Simulation summary

## RhCo [Imma]
MACE-MPA-0 (machine-learned potential) results
compression modulus: 222 GPa

## rutile VO2 [P42/mnm]
PBEsol results
compression modulus: 248 GPa
measured: VO2 (monoclinic M1, P21/c): bulk modulus 194 GPa (single crystal, 300 K, single-crystal XRD equation of state)

## Cd2Cl3Br [P3m1]
PET-MAD-S 1.6+D3(BJ) (machine-learned potential) results
compression modulus: 23 GPa

## ZnSe, same cell size and shape as ZnS
PET-OMat-S (machine-learned potential) results
compression modulus: 109 GPa
measured: unstrained ZnSe (zincblende, F-43m): bulk modulus 62 GPa (ultrasonic)

## B2 CoTi
MACE-MPA-0 (machine-learned potential) results
compression modulus: 163 GPa
measured: bulk modulus 154 GPa

## Ge<sub>2</sub>N<sub>2</sub>O [C2/m]
MACE-MPA-0 (machine-learned potential) results
compression modulus: 168 GPa

## CsCl-type LiAg
PBEsol results
compression modulus: 51 GPa

## Al<sub>3</sub>PAs<sub>2</sub> [P3m1]
LDA results
compression modulus: 79 GPa

## Ti<sub>2</sub>Fe<sub>4</sub>InAs [R-3m]
MACE-MPA-0 (machine-learned potential) results
compression modulus: 155 GPa

## zinc-blende SiGe [F-43m]
optB88-vdW results
compression modulus: 71 GPa

## Pd3Fe [Pm-3m], on the lattice of Ni3Fe
MACE-MPA-0 (machine-learned potential) results
compression modulus: 609 GPa
measured: Pd3Fe (atomically ordered cubic (Cu3Au type), Pm-3m): bulk modulus 188 GPa (single crystal, high-pressure single-crystal neutron diffraction)

## V<sub>2</sub>Nb<sub>3</sub>CN<sub>4</sub> [Immm]
PET-OMAD-S (machine-learned potential) results
compression modulus: 287 GPa

## Mo4S7Se [P3m1]
MACE-MPA-0+D3(BJ) (machine-learned potential) results
compression modulus: 80 GPa

## Al<sub>3</sub>V<sub>3</sub>N<sub>8</sub> [Pm]
SevenNet-l3i5 (machine-learned potential) results
compression modulus: 106 GPa

## L12 YPt3 [Pm-3m]
PBEsol results
compression modulus: 197 GPa

## Co<sub>3</sub>PtSi<sub>4</sub> [R3]
GFN1-xTB (tight binding) results
compression modulus: 147 GPa